First-principles data

At the SevenNet-0 (machine-learned potential) level, NaAgPdH4 (space group I-4m2) (remark: doubtful: the cell and its end members may not have kept one structure) shows a Na2PdH4–Ag2PdH4 mixing energy (I4/mmm endmembers as reference) of 5.220 meV atom⁻¹.
At the revTPSS level, a neutral Si-on-W antisite in tetragonal WSi2 (space group I4/mmm) (under -3.6% of biaxial strain in the (001) plane, 27-atom cell, W-rich) (remark: doubtful: it includes the strain energy of another functional's geometry) shows a formation energy of 5.26 eV.
At the PBE+D3 level, Na6HgSb (space group P-6m2) shows a DOS near E_F (about ±0.4 eV) of 0.359 states/eV per atom.
According to DFT (PBEsol), the (11-20) surface of CdHgS2 (space group R3m) (8.3 Å film) has an E_vac − E_VBM of 5.76 eV.
At the PBE+D3 level, the fcc metallic silver(111) surface (d_slab = 4.7 Å) shows a workfunction of 4.47 eV. When the (111) surface of Ag (Fm-3m) is measured, the work function is 4.46 eV ((111) face).
At the PET-OMat-S (machine-learned potential) level, neutral antisite aluminum on the indium sublattice (Al_In) in ordered Al0.5In0.5N (space group R-3m) (28-atom supercell, referenced to the pure elements) shows a formation energy of -2.64 eV.
According to PBE+D3, Ga substituting for Sn in BaSnF4 (space group P4/nmm) (1 in 4) has a computed largest E_g near the Fermi energy of 1.443 eV and a computed E_LUMO − E_HOMO of 0.832 eV.
At the MACE-MPA-0+D3(BJ) (machine-learned potential) level, the zinc-blende mercury(II) sulfide(110) surface (d_slab = 16.6 Å) shows a surface energy γ of 0.34 J m⁻².
According to rev-vdW-DF2, Bi substituting for Te in MoSeTe (space group P-6m2) (1 in 8) has a lattice constant a of 3.405 Å, a c lattice constant of 13.66 Å, an average of the 3 shortest interatomic distances from the doping site of 2.873 Å and a change in average atomic volume of 0.351 %.
According to PBE+D2, ZrGa3 (space group I4/mmm) has a DOS near E_F (about ±0.2 eV) of 0.291 states/eV per atom and an avg. Fermi velocity v_F of 7.189 10⁵ m/s.
At the DFT (PBE) level, YCu (space group Pm-3m) shows a volume of 21.0 Å³/atom.
According to PBE0@PBE, a freestanding sheet of ordered GeTe0.5Se0.5 (space group Pmc2_1) (2-layer-thick film) (remark: doubtful: the cells may differ in a second way, such as a distortion that only some of them made, so their differences needn't come from the stated change) has an E_vac − E_VBM of 4.73 eV.
According to DFT (PBEsol), Hf4Zr2AlGa (space group Pmm2) has a DOS near E_F (about ±0.4 eV) of 0.942 states/eV per atom.
According to HSE06 hybrid DFT, a neutral silicon monovacancy (V_Si) (site 3 of 8) in GeSi2 (space group Cm) (36-site supercell) has a total spin magnetic moment of the cell of 0.000 Bohr magnetons and a largest local magnetic moment (spin contribution) of 0.003 Bohr magnetons.
At the revPBE level, Cu substituting for Zn in MgZnO2 (space group P4/mmm) (under -1.5% of biaxial strain in the (001) plane, 1 in 8) shows a total spin magnetic moment of the cell of 1 Bohr magnetons and a largest local magnetic moment (spin contribution) of 0.546 Bohr magnetons.
At the r2SCAN meta-GGA level, TaW5Mo2 (space group Pm) shows a DOS near E_F (about ±0.4 eV) of 0.414 states/eV per atom.
At the AM05 level, BaSr2Sn3O9 (space group P-3m1) (remark: doubtful: it includes the strain energy of another functional's geometry) shows a BaSnO3–SrSnO3 mixing energy (Pm-3m endmembers as reference) of 1.192 meV atom⁻¹.
According to SevenNet-l3i5 (machine-learned potential), tetragonal strontium tin oxide has a formation energy of -2.21 eV per atom.
According to r2SCAN+D3(BJ), I substituting for Te in Te (space group P3121) (1 in 27) (remark: doubtful: it includes the strain energy of another functional's geometry) has a substitution energy E_sub of -0.04 eV.
According to r2SCAN meta-GGA, silicon-site bismuth (Bi_Si) (site 1 of 3) in ordered Si0.5Ge0.125Sn0.375 (space group P2) (Bi doping level: 12.5%) has a DOS near E_F (about ±0.4 eV) of 0.163 states/eV per atom.
According to DFT (PBE), Na4SiGeS4O2 (space group Cm) has a formation energy of -1.34 eV per atom.
According to PBE+D3(BJ), Bi substituting for Hf in 1T-HfS2 (space group P-3m1) (1 in 9) has a computed largest E_g near the Fermi energy of 1.031 eV and a computed E_LUMO − E_HOMO of 0.000 eV. As measured, undoped HfS2 (P-3m1) has a band gap of 2.0 eV (indirect).
At the MACE-MPA-0+D3(BJ) (machine-learned potential) level, neutral antisite scandium on the indium sublattice (Sc_In) in InScO3 (space group R32) (40-atom supercell, referenced to the pure elements) shows a formation energy of -4.95 eV.
At the EAM (force field) level, the cobalt metal(001) surface (space group Fm-3m) (d_slab = 19.1 Å) shows a surface energy γ of 2.47 J m⁻². In experiments on Co (Fm-3m), the mean surface energy is 2.282 J/m² (high temperature, near melting point).